First-principles data

Crystal, Symmetry, System, Theory, Formation energy per atom [eV/atom], observed
lithium copper thorium sulfide Li2Cu2ThS4, R-3m, -, DFT-r2SCAN, -1.23, -
RbCaIn2P3, P42/mmc, -, DFT-r2SCAN, -0.58, -
Be2AlB, I4mm, -, DFT-r2SCAN, 0.37, -
lithium manganese aluminum arsenide LiMnAlAs2, P-4m2, -, DFT-r2SCAN, -0.60, -
lanthanum cobalt germanide LaCoGe3, I4mm, -, DFT-PBE, -0.61, -
cesium rubidium gold germanide Cs2RbAuGe4, Pmmn, -, r2SCAN+rVV10, -0.32, -
BiTeI, P3m1, -, r2SCAN+D4, -0.42, "formation enthalpy -82.58 kJ/mol (298 K, EMF data of Aliev and Babanly 2008)"
K2ClF, R-3m, -, r2SCAN+rVV10, -2.59, -
LiMgZrF6, P312, -, DFT-r2SCAN, -3.58, -
calcium zirconium titanium fluoride Ca6Zr5TiF36, C2/m, -, PBE0, -4.01, -
strontium magnesium niobium oxide Sr3MgNb2O9, P-3m1, -, DFT-r2SCAN, -3.21, -
sodium copper manganese fluoride Na2CuMnF6, P21/c, -, DFT-r2SCAN, -2.64, -
Ir3Se5I, Cm, -, r2SCAN+D4, -0.32, -
cesium copper fluoride CsCuF4, P4/mmm, -, DFT-PBE, -1.92, -
magnesium iridium germanide Mg2Ir2Ge, C2/c, -, DFT-r2SCAN, -0.47, -
thulium palladium hydride TmPdH3, Pm-3m, -, DFT-r2SCAN, -0.46, -
Pb3SiO5, P21, -, DFT-PBE, -1.68, -
Ba3MgON2, P4/mmm, -, DFT-r2SCAN, -1.14, -
cadmium zinc vanadium oxide CdZnV2O6, P-1, -, DFT-r2SCAN, -2.16, -
Tl2Hf3Se4Br6, R-3, -, r2SCAN+rVV10, -1.42, -
M'-type YTaO4, -, -, DFT-PBE, -3.26, "formation enthalpy -2067 kJ/mol (M' monoclinic, powder, 298 K, oxide melt solution calorimetry with literature oxide enthalpies)"
Y3Rh2IrSn3, P-62m, -, DFT-r2SCAN, -0.93, -
NaSbBr6, P42/m, -, r2SCAN+rVV10, -0.80, -
colquiriite-type LiCaCoF6, -, -, DFT-r2SCAN, -3.11, -
molybdenum nitride Mo4N3, I4/mmm, nonmagnetic calculation, DFT-r2SCAN, -0.24, -
Cs-Li-Pt compound CsLiPt, P4/nmm, -, DFT-r2SCAN, -0.23, -
rubidium silver nickel fluoride RbAgNi2F6, P4/mmm, -, r2SCAN+U, -2.24, -
cesium thallium iron fluoride Cs2TlFeF6, Fm-3m, -, DFT-r2SCAN, -2.71, -
cesium potassium iron oxide CsKFe2O4, C2221, -, DFT-r2SCAN, -1.78, -
sodium bismuth oxide Na2BiO3, C2, -, DFT-r2SCAN, -1.50, -
CdCrF4, P21/c, -, r2SCAN+U, -2.57, -
Sm-Ir-In compound SmIrIn, P-62m, -, DFT-r2SCAN, -0.79, -